Calculated properties

When orthorhombic W3TaSi3Ge (Pmm2) (biaxially strained by -2.4% in the (100) plane) is calculated with PBE+SOC, the calculated VBM–CBM gap is 0.00 eV.
When CuTe (P63/mmc) is calculated with revPBE, the calculated VBM–CBM gap is 0.00 eV.
We ran DFT-PBEsol on Al4Te2SeS (P3m1) (-1.6% biaxial strain in the (0001) plane) and found that its calculated VBM–CBM gap is 0.62 eV.
When monoclinic Sn3S2Se4 (C2/m) is calculated with DFT-HSE06, the calculated VBM–CBM gap is 1.32 eV.
We ran DFT (LDA) on wurtzite CdTe (P63mc) and found that its calculated VBM–CBM gap is 0.52 eV. In experiments on CdTe (P63mc), the band gap is 1.47 eV (film, UV-Vis absorption).
When Ga2GeSiO7 (Cm) is calculated with DFT-r2SCAN, the calculated VBM–CBM gap is 3.51 eV.
We ran DFT-PBEsol on ZrMoP2 (Imm2) (+0.5% uniaxial strain along [001]) and found that its calculated VBM–CBM gap is 0.00 eV.
We ran HSEsol on cubic VErO3 (Pm-3m) (remark: doubtful) and found that its calculated VBM–CBM gap is 0.00 eV.
We ran HSE06@PBE on rhombohedral Sn3PO4F3 (R3) (ε_biax = +1% in the (0001) plane, all other strains zero) and found that its calculated VBM–CBM gap is 4.90 eV. Experimentally, Sn3PO4F3 (R3) has an optical gap of 4.31 eV (at room temperature, by diffuse reflectance, on a powder).
We ran r²SCAN+rVV10 on a nanosheet of SnGeBi4Se8 (remark: doubtful: so small a gap may close between the k-points) and found that its calculated VBM–CBM gap is 0.09 eV.
We ran WC on rhombohedral SnIn5 (R32) and found that its calculated VBM–CBM gap is 0.00 eV.
We ran HSE06@PBE on monoclinic Hf2S3O (P21) (biaxially strained by -2.4% in the (100) plane) and found that its calculated VBM–CBM gap is 2.20 eV.
We ran DFT-PBE on tetragonal TiNb4N5 (I4/mmm) (ε_biax = +1% in the (100) plane, all other strains zero) and found that its calculated VBM–CBM gap is 0.00 eV.
When tetragonal Hf2SrBaO6 (P4/mmm) (under uniaxial strain of -1% in the [010] direction) is calculated with DFT-r2SCAN, the calculated VBM–CBM gap is 4.21 eV.
We ran HSE06@PBE on double perovskite InAgCs2F6 (under uniaxial strain of -3% in the [001] direction) and found that its calculated VBM–CBM gap is 3.89 eV.
When Ti8CN3 (C222) is calculated with DFT-PBE, the calculated VBM–CBM gap is 0.00 eV.